Calculated properties

r²SCAN run on cubic V6NiSn (Pm-3, #200) finished: rigidity modulus = 85 GPa, E = 221 GPa
PBEsol run on monoclinic MnCr5N3 (Cm, #8) finished: rigidity modulus = 142 GPa, E = 366 GPa
r²SCAN run on B1 HfC finished: rigidity modulus = 195 GPa, E = 463 GPa; vs lab value: shear modulus = 195 GPa (room-temperature experiment of Brown et al. 1966), Young's modulus = 424.4 GPa (ceramic, 298 K, sample density 11.94 g/cm3)
r²SCAN run on tetragonal Sc2TaOs5B2 (P4/mbm, #127) finished: rigidity modulus = 131 GPa, E = 339 GPa
r²SCAN run on monoclinic Cu2P4S11 (C2, #5) finished: rigidity modulus = 20 GPa, E = 48 GPa
r2SCAN+rVV10 run on rhombohedral PO2 (R3m, #160) finished: rigidity modulus = 32.1 GPa, E = 80.4 GPa
r2SCAN+U+rVV10 run on orthorhombic MnFe3ScIn3O12 (Pmma, #51) finished: rigidity modulus = 74 GPa, E = 197 GPa
r²SCAN run on rhombohedral NiPd3S (R-3c, #167) finished: rigidity modulus = 39 GPa, E = 107 GPa
r²SCAN run on Ca3Y7Co9RuC10 (P2) finished: rigidity modulus = 62 GPa, E = 158 GPa
r²SCAN run on Fe9ZnAl17 (I4mm) finished: rigidity modulus = 102 GPa, E = 240 GPa
r2SCAN+U run on tetragonal CuNiO2 (I4_1/amd, #141) finished: rigidity modulus = 77 GPa, E = 203 GPa
PBEsol run on cubic ZrNbMn4 (F-43m, #216) finished: rigidity modulus = 58 GPa, E = 160 GPa
r²SCAN run on monoclinic MoB2O6 (Cm, #8) finished: rigidity modulus = 19 GPa, E = 46 GPa
r²SCAN run on Ni3InN (Pm-3m) finished: rigidity modulus = 72 GPa, E = 194 GPa
r2SCAN+U+rVV10 run on CaCu2O2 (I41/amd) finished: rigidity modulus = 35.4 GPa, E = 94.7 GPa
r²SCAN run on tetragonal In4AsS3 (I4/mmm, #139) finished: rigidity modulus = 29 GPa, E = 77 GPa
r2SCAN+rVV10 run on monoclinic CaY2S4 (P2/m, #10) finished: rigidity modulus = 37 GPa, E = 91 GPa
r2SCAN+rVV10 run on rhombohedral NaSbF6 (R-3, #148) finished: rigidity modulus = 12 GPa, E = 30 GPa
PBEsol run on Zr2Fe3Al (P63/mmc) finished: rigidity modulus = 83 GPa, E = 213 GPa
r²SCAN run on Heusler Fe2VGe finished: rigidity modulus = 104 GPa, E = 262 GPa
PBEsol run on trigonal CoNiCu (P-3m1, #164) finished: rigidity modulus = 93 GPa, E = 244 GPa
r2SCAN+rVV10 run on trigonal BaSn2S2 (P-3m1, #164) finished: rigidity modulus = 15 GPa, E = 40 GPa
r²SCAN run on CoAl2 (Fddd) finished: rigidity modulus = 30 GPa, E = 84 GPa
r²SCAN run on cubic Cu22BeAl4 (F-43m, #216) finished: rigidity modulus = 54 GPa, E = 145 GPa